Simulation summary

HSE06@PBE gives t-Se (ε_[11$\bar{2}$0] = -2.25%, uniaxial) a calculated band gap of 1.44 eV. Experimentally, unstrained Se (hexagonal selenium, P3121) has a band gap of 1.8 eV (quoted experimental value). DFT-PBEsol gives CaPbO$_2$ in Pmma a lowest optical phonon at the zone centre (negative if imaginary) of 72.90 cm⁻¹, a mean electronic relative permittivity of 7.218 and a long-wavelength refractive index (mean over directions) of 2.687. MACE-MPA-0 (machine-learned potential) gives TiNbO$_4$ in P2$_1$ a bulk modulus of 194 GPa. DFT-PBE gives ScGa$_2$Al$_2$N$_5$ in P1 a density of 5.305 g/cm³, a mean distance to the nearest neighbour of 2.054 Å, a lattice constant a of 5.207 Å, a lattice constant b of 6.034 Å and a lattice constant c of 6.711 Å. MACE-MPA-0 (machine-learned potential) gives LuSi$_2$NbO$_8$ in I$\bar{4}$m2 a bulk modulus of 198 GPa. PET-OMat-S (machine-learned potential) predicts that Fe3NiB4 in Pm (remark: without LO-TO splitting) has a top optical phonon of 769 cm⁻¹. DFT-PBEsol gives PtCo$_2$Ge$_6$ in Immm a density of states within about 0.2 eV of the Fermi level of 0.324 states/eV per atom. PET-MAD-S 1.6 (machine-learned potential) predicts that AlB2-type YB$_2$ in P6/mmm (ε_[11$\bar{2}$0] = -1%, uniaxial) has a volume of 12.1 Å³ per atom. Experimentally, unstrained YB2 (P6/mmm) has a volume of 11.98 Å³/atom (diffraction). DFT-HSE06 gives SnS in Pnma a calculated smallest direct gap of 1.288 eV. Experiment gives SnS (Pnma) a smallest direct gap of 1.3 eV (orthorhombic, approximate). PET-OMat-S (machine-learned potential) gives In$_3$AlPSb$_3$ in R3m a bulk modulus of 52 GPa. DFT-PBE gives SiGe in P$\bar{3}$m1 ((11$\bar{2}$0) biaxial strain, ε = +2.4%) a volume of 22.9 Å³ per atom. TPSS predicts that PtCo$_3$Ge$_2$Si$_2$ in Pm (uniaxial [001] strain of +2%, laterally clamped) has a calculated band gap of 0.00 eV. MACE-MPA-0 (machine-learned potential) gives Ge$_3$Si$_3$N$_8$ in C2 (remark: without LO-TO splitting) a top optical phonon of 890 cm⁻¹. HSE06@PBE gives Na$_2$TaNbO$_6$ in R3 a calculated smallest direct gap of 6.246 eV. EAM (force field) predicts that Fe2CoPt in Amm2 (-1.5% uniaxial strain along [001]) has an energy relative to the unstrained cell of 0.204 meV/atom and a uniaxial stress, positive in tension of -0.298 GPa. HSE06@PBE predicts that a 2D form of GaS (biaxial in-plane strain ε = +3%) has an ionization potential of 6.58 eV. WC gives TiVO$_4$ in Pc a net moment of 0.17 μB per atom. PET-OMAD-S+D3(BJ) (machine-learned potential) predicts that W$_4$Se$_5$Te$_3$ in Cm ((100) biaxial strain, ε = +0.8%) has a volume of 20.6 Å³ per atom. PET-OMat-S (machine-learned potential) predicts that Co2Ni2GeSi3 in Pm has a lowest optical phonon at the zone centre (negative if imaginary) of 132.3 cm⁻¹. DFT-PBEsol gives CuAg$_2$Sn in Fm$\bar{3}$m (remark: without LO-TO splitting) a top optical phonon of 148 cm⁻¹. DFT-PBE gives GeTiO4 in P21 an energy of formation of -2.33 eV per atom. MS2 predicts that Tl2Y2S3O in Pm has a volume of 24.3 Å³ per atom. revPBE predicts that B2 NiAl in Pm$\bar{3}$m has a volume of 12.3 Å³ per atom. In experiments on it, the volume is 11.96 Å³/atom (diffraction). DFT-PBEsol gives Au$_3$Ag$_5$ in Pm a lattice constant a of 6.855 Å, a lattice constant b of 2.852 Å, a lattice constant c of 6.873 Å, a density of 13.99 g/cm³, a mean distance to the nearest neighbour of 2.852 Å and a β of the conventional cell of 93.08 °. PET-OMat-S+D3(BJ) (machine-learned potential) gives Ba$_2$SnTiO$_6$ in Fm$\bar{3}$m (ε$_{biax}$ = +2% in the (001) plane, all other strains zero) (remark: without LO-TO splitting) a top optical phonon of 689 cm⁻¹. EAM (force field) gives Mo$_3$Ag in P2/m (remark: without LO-TO splitting) a top optical phonon of 257 cm⁻¹. GFN1-xTB (tight binding) predicts that In$_8$N$_7$As in Fmm2 has a volume of 18.2 Å³ per atom. DFT (LDA) gives Mn$_2$SSe in C2/m a net moment of 0.00 μB per atom. r²SCAN+D3(BJ) predicts that 2H-WSSe in P63mc has a lowest optical phonon at the zone centre (negative if imaginary) of 24.50 cm⁻¹. DFT-PBE predicts that MgF$_2$ in Pnma has a density of 3.165 g/cm³, a mean distance to the nearest neighbour of 1.970 Å, a lattice constant a of 5.145 Å, a lattice constant b of 3.456 Å, a lattice constant c of 7.353 Å and a mean distance from the Mg site to its 7 nearest neighbours of 2.161 Å. In the lab, MgF2 (P42/mnm) shows a density of 3.13 g/cm³ (given as specific gravity). rSCAN predicts that HfWTi$_2$Si$_4$ in Pm ((010) biaxial strain, ε = +3%) has a density of states within about 0.2 eV of the Fermi level of 0.491 states/eV per atom. DFT-PBEsol gives TiCo$_4$Al in F$\bar{4}$3m an energy of formation of -0.34 eV per atom.